| Crystal | Space group | System | Theory | Remark | Result | observed |
|---|---|---|---|---|---|---|
| monoclinic O5V2 | C2/c | temperature: 300 | Boltzmann equation in PET-MAD, on a structure that the potential relaxed and DFT didn't | - | direction-averaged lattice thermal conductivity at room temperature from the phonon BTE with a machine-learning interatomic potential 6.00 W/m·K; highest principal lattice thermal conductivity at room temperature from the Peierls–Boltzmann equation with a machine-learned force field 8.30 W/m·K; min. principal κ_L (300 K, BTE, MLIP) 3.87 W/m·K; max-to-min anisotropy ratio of the phonon thermal conductivity at room temperature from BTE calculations with a machine-learned force field 2.14; isotopically pure mean κ_L at room temperature (MLIP, BTE) 6.00 W/m·K; average phonon linewidth-to-frequency ratio at room temperature from the Boltzmann transport equation with a machine-learned interatomic potential 2.61 % | O5V2 (Pmmn): thermal conductivity = 4.4 W/(m K) (298 K) |
| tetragonal BaMg4Si4Sr3 | P4mm | temperature: 300 | Boltzmann equation in PET-MAD, on a structure that the potential relaxed and DFT didn't | - | direction-averaged lattice thermal conductivity at room temperature from the phonon BTE with a machine-learning interatomic potential 3.90 W/m·K; highest principal lattice thermal conductivity at room temperature from the Peierls–Boltzmann equation with a machine-learned force field 4.39 W/m·K; min. principal κ_L (300 K, BTE, MLIP) 2.94 W/m·K; max-to-min anisotropy ratio of the phonon thermal conductivity at room temperature from BTE calculations with a machine-learned force field 1.49; isotopically pure mean κ_L at room temperature (MLIP, BTE) 3.95 W/m·K; average phonon linewidth-to-frequency ratio at room temperature from the Boltzmann transport equation with a machine-learned interatomic potential 1.52 % | - |
| trigonal O2Si9Y2 | P-3m1 | temperature: 300 | Boltzmann equation in PET-MAD, on a structure that the potential relaxed and DFT didn't | - | direction-averaged lattice thermal conductivity at room temperature from the phonon BTE with a machine-learning interatomic potential 21.07 W/m·K; isotopically pure mean κ_L at room temperature (MLIP, BTE) 22.22 W/m·K; average phonon linewidth-to-frequency ratio at room temperature from the Boltzmann transport equation with a machine-learned interatomic potential 0.63 %; coherence (tunnelling) conductivity normalised to total κ_L at room temperature (BTE, MLIP force constants) 2.87 %; MLIP-BTE ratio of four-phonon to total scattering for heat-conducting modes at room temperature 5.7 %; phonon mean-free-path at a normalised accumulated thermal conductivity of 0.5 at room temperature (Peierls–Boltzmann equation, ML interatomic potential) 45.7 nm | - |
| monoclinic Cu2MnS2 | C2 | temperature: 300 | Boltzmann equation in PET-OMat, on a structure that the potential relaxed and DFT didn't | without scattering by spins | direction-averaged lattice thermal conductivity at room temperature from the phonon BTE with a machine-learning interatomic potential 1.09 W/m·K; highest principal lattice thermal conductivity at room temperature from the Peierls–Boltzmann equation with a machine-learned force field 1.23 W/m·K; min. principal κ_L (300 K, BTE, MLIP) 0.83 W/m·K; max-to-min anisotropy ratio of the phonon thermal conductivity at room temperature from BTE calculations with a machine-learned force field 1.47; isotopically pure mean κ_L at room temperature (MLIP, BTE) 1.09 W/m·K; MLIP lattice thermal conductivity in the a direction at room temperature from the phonon BTE 1.22 W/m·K | - |
| orthorhombic IrPTe | Pbca | temperature: 300 | Boltzmann equation in PET-MAD, on a structure that the potential relaxed and DFT didn't | - | direction-averaged lattice thermal conductivity at room temperature from the phonon BTE with a machine-learning interatomic potential 28.53 W/m·K; highest principal lattice thermal conductivity at room temperature from the Peierls–Boltzmann equation with a machine-learned force field 34.64 W/m·K; min. principal κ_L (300 K, BTE, MLIP) 20.75 W/m·K; max-to-min anisotropy ratio of the phonon thermal conductivity at room temperature from BTE calculations with a machine-learned force field 1.67; isotopically pure mean κ_L at room temperature (MLIP, BTE) 30.82 W/m·K; coherence (tunnelling) conductivity normalised to total κ_L at room temperature (BTE, MLIP force constants) 0.49 % | - |
| rhombohedral Cu3SeTaTe3 | R3m | temperature: 300 | Boltzmann equation in PET-MAD, on a structure that the potential relaxed and DFT didn't | - | direction-averaged lattice thermal conductivity at room temperature from the phonon BTE with a machine-learning interatomic potential 5.19 W/m·K; highest principal lattice thermal conductivity at room temperature from the Peierls–Boltzmann equation with a machine-learned force field 5.49 W/m·K; min. principal κ_L (300 K, BTE, MLIP) 5.04 W/m·K; max-to-min anisotropy ratio of the phonon thermal conductivity at room temperature from BTE calculations with a machine-learned force field 1.09; isotopically pure mean κ_L at room temperature (MLIP, BTE) 5.25 W/m·K; average phonon linewidth-to-frequency ratio at room temperature from the Boltzmann transport equation with a machine-learned interatomic potential 1.70 % | - |
| tetragonal Mg3NiO4 | P4/mmm | temperature: 300, grain: 20 | Boltzmann equation in PET-OMat, on a structure that the potential relaxed and DFT didn't | - | direction-averaged lattice thermal conductivity at room temperature from the phonon BTE with a machine-learning interatomic potential 24.54 W/m·K; highest principal lattice thermal conductivity at room temperature from the Peierls–Boltzmann equation with a machine-learned force field 26.27 W/m·K; min. principal κ_L (300 K, BTE, MLIP) 21.07 W/m·K; max-to-min anisotropy ratio of the phonon thermal conductivity at room temperature from BTE calculations with a machine-learned force field 1.25; isotopically pure mean κ_L at room temperature (MLIP, BTE) 25.82 W/m·K; average phonon linewidth-to-frequency ratio at room temperature from the Boltzmann transport equation with a machine-learned interatomic potential 1.16 % | - |
| trigonal IrO6TeY | P312 | temperature: 300 | Boltzmann equation in PET-MAD, on a structure that the potential relaxed and DFT didn't | - | direction-averaged lattice thermal conductivity at room temperature from the phonon BTE with a machine-learning interatomic potential 9.54 W/m·K; highest principal lattice thermal conductivity at room temperature from the Peierls–Boltzmann equation with a machine-learned force field 10.84 W/m·K; min. principal κ_L (300 K, BTE, MLIP) 6.93 W/m·K; max-to-min anisotropy ratio of the phonon thermal conductivity at room temperature from BTE calculations with a machine-learned force field 1.56; isotopically pure mean κ_L at room temperature (MLIP, BTE) 9.59 W/m·K; average phonon linewidth-to-frequency ratio at room temperature from the Boltzmann transport equation with a machine-learned interatomic potential 1.04 % | - |
| cubic Ni2O7Tl2 | Fd-3m | temperature: 300 | Boltzmann equation in PET-MAD, on a structure that the potential relaxed and DFT didn't | - | direction-averaged lattice thermal conductivity at room temperature from the phonon BTE with a machine-learning interatomic potential 8.28 W/m·K; highest principal lattice thermal conductivity at room temperature from the Peierls–Boltzmann equation with a machine-learned force field 8.28 W/m·K; min. principal κ_L (300 K, BTE, MLIP) 8.28 W/m·K; max-to-min anisotropy ratio of the phonon thermal conductivity at room temperature from BTE calculations with a machine-learned force field 1.00; isotopically pure mean κ_L at room temperature (MLIP, BTE) 8.36 W/m·K; average phonon linewidth-to-frequency ratio at room temperature from the Boltzmann transport equation with a machine-learned interatomic potential 1.34 % | - |
| cubic OsS2 | Pa-3 | temperature: 300 | Boltzmann equation in PET-MAD, on a structure that the potential relaxed and DFT didn't | - | direction-averaged lattice thermal conductivity at room temperature from the phonon BTE with a machine-learning interatomic potential 31.65 W/m·K; highest principal lattice thermal conductivity at room temperature from the Peierls–Boltzmann equation with a machine-learned force field 31.65 W/m·K; min. principal κ_L (300 K, BTE, MLIP) 31.65 W/m·K; max-to-min anisotropy ratio of the phonon thermal conductivity at room temperature from BTE calculations with a machine-learned force field 1.00; isotopically pure mean κ_L at room temperature (MLIP, BTE) 33.17 W/m·K; average phonon linewidth-to-frequency ratio at room temperature from the Boltzmann transport equation with a machine-learned interatomic potential 0.51 % | - |
| monoclinic O4SnZr | P2/c | temperature: 300, grain: 20 | Boltzmann equation in PET-MAD, on a structure that the potential relaxed and DFT didn't | - | direction-averaged lattice thermal conductivity at room temperature from the phonon BTE with a machine-learning interatomic potential 11.86 W/m·K; highest principal lattice thermal conductivity at room temperature from the Peierls–Boltzmann equation with a machine-learned force field 13.89 W/m·K; min. principal κ_L (300 K, BTE, MLIP) 9.27 W/m·K; max-to-min anisotropy ratio of the phonon thermal conductivity at room temperature from BTE calculations with a machine-learned force field 1.50; isotopically pure mean κ_L at room temperature (MLIP, BTE) 12.06 W/m·K; average phonon linewidth-to-frequency ratio at room temperature from the Boltzmann transport equation with a machine-learned interatomic potential 1.34 % | - |
| CuPd3O4 | Pnnm | temperature: 300 | Boltzmann equation in PET-OMat, on a structure that the potential relaxed and DFT didn't | - | direction-averaged lattice thermal conductivity at room temperature from the phonon BTE with a machine-learning interatomic potential 35.05 W/m·K; highest principal lattice thermal conductivity at room temperature from the Peierls–Boltzmann equation with a machine-learned force field 39.13 W/m·K; min. principal κ_L (300 K, BTE, MLIP) 31.88 W/m·K; max-to-min anisotropy ratio of the phonon thermal conductivity at room temperature from BTE calculations with a machine-learned force field 1.23; isotopically pure mean κ_L at room temperature (MLIP, BTE) 37.30 W/m·K; average phonon linewidth-to-frequency ratio at room temperature from the Boltzmann transport equation with a machine-learned interatomic potential 0.68 % | - |
| Cu3VS4 | P-43m | temperature: 300, grain: 50 | Boltzmann equation in PET-MAD, on a structure that the potential relaxed and DFT didn't | - | direction-averaged lattice thermal conductivity at room temperature from the phonon BTE with a machine-learning interatomic potential 8.15 W/m·K; highest principal lattice thermal conductivity at room temperature from the Peierls–Boltzmann equation with a machine-learned force field 8.15 W/m·K; min. principal κ_L (300 K, BTE, MLIP) 8.15 W/m·K; max-to-min anisotropy ratio of the phonon thermal conductivity at room temperature from BTE calculations with a machine-learned force field 1.00; isotopically pure mean κ_L at room temperature (MLIP, BTE) 8.23 W/m·K; average phonon linewidth-to-frequency ratio at room temperature from the Boltzmann transport equation with a machine-learned interatomic potential 1.78 % | - |
| orthorhombic BaRb2SnTe4 | P21212 | temperature: 300 | Boltzmann equation in PET-MAD, on a structure that the potential relaxed and DFT didn't | - | direction-averaged lattice thermal conductivity at room temperature from the phonon BTE with a machine-learning interatomic potential 0.41 W/m·K; highest principal lattice thermal conductivity at room temperature from the Peierls–Boltzmann equation with a machine-learned force field 0.54 W/m·K; min. principal κ_L (300 K, BTE, MLIP) 0.25 W/m·K; max-to-min anisotropy ratio of the phonon thermal conductivity at room temperature from BTE calculations with a machine-learned force field 2.16; isotopically pure mean κ_L at room temperature (MLIP, BTE) 0.42 W/m·K; average phonon linewidth-to-frequency ratio at room temperature from the Boltzmann transport equation with a machine-learned interatomic potential 3.90 % | - |
| hexagonal PtSe2 | P63/m | temperature: 300 | Boltzmann equation in PET-MAD, on a structure that the potential relaxed and DFT didn't | - | direction-averaged lattice thermal conductivity at room temperature from the phonon BTE with a machine-learning interatomic potential 15.38 W/m·K; highest principal lattice thermal conductivity at room temperature from the Peierls–Boltzmann equation with a machine-learned force field 32.14 W/m·K; min. principal κ_L (300 K, BTE, MLIP) 7.00 W/m·K; max-to-min anisotropy ratio of the phonon thermal conductivity at room temperature from BTE calculations with a machine-learned force field 4.59; isotopically pure mean κ_L at room temperature (MLIP, BTE) 15.97 W/m·K; average phonon linewidth-to-frequency ratio at room temperature from the Boltzmann transport equation with a machine-learned interatomic potential 0.33 % | PtSe2 (P-3m1): thermal conductivity = 4.6 W/(m K) (give or take 0.7, along c, at room temperature, by frequency-domain thermoreflectance, on a bulk crystal) |
| monoclinic NiO3Sr | C2/m | temperature: 300 | Boltzmann equation in PET-MAD, on a structure that the potential relaxed and DFT didn't | - | direction-averaged lattice thermal conductivity at room temperature from the phonon BTE with a machine-learning interatomic potential 2.38 W/m·K; highest principal lattice thermal conductivity at room temperature from the Peierls–Boltzmann equation with a machine-learned force field 3.20 W/m·K; min. principal κ_L (300 K, BTE, MLIP) 1.78 W/m·K; max-to-min anisotropy ratio of the phonon thermal conductivity at room temperature from BTE calculations with a machine-learned force field 1.80; isotopically pure mean κ_L at room temperature (MLIP, BTE) 2.39 W/m·K; average phonon linewidth-to-frequency ratio at room temperature from the Boltzmann transport equation with a machine-learned interatomic potential 3.34 % | - |